| crystal | symmetry | system | theory | remark | result | measured |
|---|---|---|---|---|---|---|
| orthorhombic strontium hydride | - | - | HSE06+D3 | - | calculated band gap 4.1 eV | - |
| orthorhombic antimony selenide | Pnma | - | MS2 | without LO-TO splitting | highest zone-center phonon frequency 228 cm-1 | highest zone-centre phonon 213 cm⁻¹ (at 300 K, by Raman spectroscopy, on a single crystal) |
| ferroelectric lithium niobate | R3c | - | optB86b-vdW | - | volume 11 Å³/atom | volume 10.62 Å³/atom (diffraction) |
| antifluorite diberyllium boride | - | - | DFT (PBE) | - | formation energy 0.0 eV/atom | formation enthalpy -16.7 kcal/mol (298 K) |
| GdScS₃ | Pnma | - | B3LYP | - | spin moment of Gd 6.98 μB | - |
| rock-salt SmTe | Fm-3m | 4f electrons in the valence | revPBE | - | bulk modulus 31 GPa | bulk modulus 40 GPa |
| LuFe₂O₄ | R-3m | - | vdW-DF2 | - | volume 13 Å³/atom | volume 12.34 Å³/atom (diffraction) |
| hardystonite (Ca₂ZnSi₂O₇) | - | - | r2SCAN0 | - | formation energy -3.1 eV/atom | - |